PBE+D3(BJ) predicts that Tl2Ga2SSe3 in P3m1 (at 0.5 GPa) has a volume of 26.2 Å³ per atom.

DFT (PBE) gives hexagonal VBaSe₃ (spins antiparallel between neighbouring (0001) planes) a volume of 25.2 Å³ per atom. Measurements on VBaSe3 (P63/mmc) find a volume of 24.87 Å³/atom (diffraction).

DFT (PBEsol) predicts that hexagonal Co₃Ti₃Ge₂Si in No. 189 ((0001) biaxial strain, ε = -0.5%) has a volume of 13.0 Å³ per atom.

DFT (PBEsol) gives tetragonal AuCs₂PCl₆ in No. 123 a volume of 26.5 Å³ per atom.

DFT (PBEsol) predicts that MoTeO4 in Cmmm has a volume of 12.7 Å³ per atom.

DFT (PBE) gives hexagonal ordered Hf₀.₅Zr₀.₅N in No. 187 a volume of 11.9 Å³ per atom.

DFT (PBEsol) predicts that orthorhombic NbTiGe₂ in No. 38 ((100) biaxial strain, ε = +0.75%) has a volume of 16.3 Å³ per atom.

DFT (PBE) gives orthorhombic Sb₂TiAlO₆ in No. 25 a volume of 12.8 Å³ per atom.

DFT (PBEsol) gives hexagonal Cu₃S₂Se in No. 187 ((0001) biaxial strain, ε = -4.5%) a volume of 16.2 Å³ per atom.

PBE+D3 gives zinc-blende GaSb in No. 216 (uniaxial [001] strain of -1.6%) a volume of 29.5 Å³ per atom.

PBE+D3(BJ) gives Na2Cd3Te4 in P-43m a volume of 33.3 Å³ per atom.

PBE+D3(BJ) predicts that rhombohedral HgPbTe₂ in No. 160 has a volume of 37.6 Å³ per atom.

PET-OMAD-S (machine-learned potential) predicts that rhombohedral Al₄C₃ (uniaxial [0001] strain of +2%) has a volume of 11.7 Å³ per atom. Measurements on unstrained Al4C3 (R-3m) find a volume of 11.42 Å³/atom (diffraction).

DFT (PBE) predicts that orthorhombic TiKOTe in No. 25 ((010) biaxial strain, ε = +1%) has a volume of 27.8 Å³ per atom.

PET-OMAD-S (machine-learned potential) gives tetragonal SnCuBaO₄ in No. 107 (at a pressure of 10 GPa) a volume of 12.6 Å³ per atom.

GFN1-xTB (tight binding) predicts that trigonal MoW₃S₂Se₆ in No. 156 ((0001) biaxial strain, ε = -1.6%) has a volume of 18.0 Å³ per atom.